Compound	Space group	Theory	Result	observed
Cu2ScSi	Cmcm	DFT (r2SCAN)	real dielectric function ε_1(633 nm) 0.72; ε_2 at 633 nm 22	-
Zn6Hf2Y	P6/mmm	DFT (r2SCAN)	calculated bandgap energy 0.00 eV	-
MgFe2P2O8	C2/c	r2SCAN+U	valence band edge splitting ΔE_v between spin channels 0.20 eV; CBM offset between the two spin channels 0.65 eV	-
C11H9F2N3O2	P2_1	r2SCAN+rVV10	DOS effective mass m_d* of the conduction band 31 mₑ; N_C (300 K) 4.3e+21 cm^-3; gap to the next-higher conduction band 0.00 eV; hole effective mass m_p* 15 mₑ; m_dh* 20 mₑ; effective valence band density of states (300 K) 2.2e+21 cm^-3	-
Bi2Pt2ZrMg	I-42d	DFT (r2SCAN)	elastic shear modulus 43.6 GPa; Young's modulus E 115 GPa; Poisson's coefficient ν 0.32; volumetric mass density 11.2 g/cm3; hydrostatic bulk modulus 107 GPa; universal elastic anisotropy (A_U) 0.03	-
MnO2 (manganese dioxide)	Fd-3m	r2SCAN+U	volume 10.9 Å3/atom	MnO2 (P42/mnm): volume 9.30 Å³/atom (diffraction)
Au3La5	P6_3/mcm	DFT (r2SCAN)	real dielectric function ε_1(633 nm) -14; ε_2 at 633 nm 17	-
Rh3Sc3Ge2As	P-62m	DFT (r2SCAN)	electron occupation of the 3d subshell per scandium atom 1.8; occupied Sc 3d band centre relative to E_F -2.30 eV; electron occupation of the 4d subshell per rhodium atom 8.3; occupied Rh 4d band centre relative to E_F -2.88 eV; electron occupation of the 4s subshell per germanium atom 1.4; occupied Ge 4s band centre relative to E_F -9.30 eV	-
AgLi3Cl4	Pmn2_1	DFT (r2SCAN)	electron effective mass 0.52 mₑ	-
COS (carbon oxysulfide)	R3m	r2SCAN with spin–orbit coupling	spin-orbit-induced spin splitting in the valence band 0.00 meV; conduction-electron spin splitting 3 meV	-
Ir2YP	I4_1/amd	DFT (r2SCAN)	closest Ir–P contact distance 2.24 Å; closest Y–Ir contact distance 2.97 Å	-
W2TiAlO8	P-1	r2SCAN+U	electron occupation of the 2p subshell per oxygen atom 5.0; centroid of the occupied O 2p PDOS (E_VBM = 0) -4.52 eV	-
Sr2Ag3Au	Fmmm	DFT (r2SCAN)	average atomic basin volume of strontium from Bader analysis 20.1 Å3; average atomic basin volume of silver from Bader analysis 28.3 Å3; average atomic basin volume of gold from Bader analysis 32.4 Å3	-
SrSn4	Imma	DFT (r2SCAN)	real dielectric function ε_1(633 nm) -19; ε_2 at 633 nm 23	-
AlCo6Sc12	Im-3	DFT (r2SCAN)	Sc local moment -0.14 Bohr magnetons; Co local moment 0.83 Bohr magnetons	-
ThFr2F7	C2/c	DFT (r2SCAN)	F–F nearest-neighbor distance 2.24 Å; closest Th–F contact distance 2.25 Å; closest Fr–F contact distance 3.03 Å	-